DFT results

tetragonal Hf2GeSiO8 in I-4m2, cell parameters taken from Hf2SnSiO8 by HSE06 => calculated bandgap 6.1 eV
hexagonal Mo2HfN3 in P63/mmc, (11-20)-plane biaxial strain: +2% by r2SCAN+rVV10 => calculated bandgap 0.0 eV
hexagonal GeSiC2 in P-6m2 by rev-vdW-DF2 => calculated bandgap 0.5 eV
NbTi4N5 in R-3m by PBEsol => calculated bandgap 0.0 eV
R8 Si in R-3 by HSE06 => calculated bandgap 0.2 eV [observed: Si (diamond, Fd-3m): band gap 1.11 eV (298 K)]
rhombohedral CdPbSeTe in R3m, [0001] axis strained uniaxially by -1.6% by AM05 (remark: doubtful: the gap is so narrow that the bands may be crossed or inverted) => calculated bandgap 0.0 eV
Pd3IrPt2Ge3 in Pm, -1.5% biaxial strain in the (010) plane by r²SCAN => calculated bandgap 0.0 eV
L10 FePt in P4/mmm, at 5 GPa by r²SCAN => calculated bandgap 0.0 eV
tetragonal Mo3P in I-42m, ε = -2.25% along [001], all other strain components zero by PBE => calculated bandgap 0.0 eV [observed: unstrained Mo3P (I-42m): band gap 0 eV (a metal, no gap)]
BaSrZr2O6 in P4/mmm by r2SCAN0 => calculated bandgap 5.9 eV
willemite-II Si3N4 by PBEsol => calculated bandgap 3.9 eV [observed: Si3N4 (amorphous): band gap 5.0 eV (stoichiometric)]
Al3PAs2 in P3m1 by revPBE => calculated bandgap 1.5 eV